When rutile vanadium dioxide (under biaxial strain of +1.2% in the (001) plane) is calculated with WC, the D(E) averaged from about 0.2 eV below to about 0.2 eV above EF is 0.516 states/eV per atom, the spin polarisation near the Fermi level is 95.89 % and the maximum atom-resolved spin moment is 1.040 μ_B. We ran AM05 on InB2AlP4 (Amm2) (+1% uniaxial strain along [001]) (remark: doubtful: the gap is so narrow that the bands may be inverted) and found that its electron effective mass m* is 0.50 m0. In experiments on unstrained ZrO2 (tetragonal, P42/nmc), the highest zone-centre phonon is 648 cm⁻¹ (powder, Raman spectroscopy). We ran DFT-PBE on t-zirconia (under biaxial strain of -2% in the (001) plane) (remark: without LO-TO splitting) and found that its maximum zone-center phonon frequency (no LO-TO splitting) is 663 1/cm. When Fe2SiP (Pmc21) (↑↓↑↓ spin stacking of (100) planes) is calculated with DFT-r2SCAN, the D(E) averaged from about 0.2 eV below to about 0.2 eV above EF is 0.790 states/eV per atom, the spin polarisation near the Fermi level is -1.79 % and the maximum atom-resolved spin moment is 1.325 μ_B. We ran HSE06@PBE on InAl2PAs2 (Imm2) (under biaxial strain of +2.4% in the (010) plane) and found that its calculated band gap is 1.63 eV. When InGaTe2 (P63mc) is calculated with DFT (LDA), the formation enthalpy is -0.28 eV per atom. We ran optB88-vdW on PtSiCSn (R3m) (remark: without LO-TO splitting) and found that its maximum zone-center phonon frequency (no LO-TO splitting) is 754 1/cm. When Ga3AlN4 (R-3m) (-0.75% biaxial strain in the (0001) plane) is calculated with DFT-PBE, the cell length a is 2.962 Å, the lattice constant c is 29.33 Å, the density ρ is 6.529 g/cm³, the average nearest-neighbor distance is 2.093 Å, the smallest first-neighbour distance of aluminum is 2.061 Å and the first-shell Al bond distance (max.) is 2.061 Å.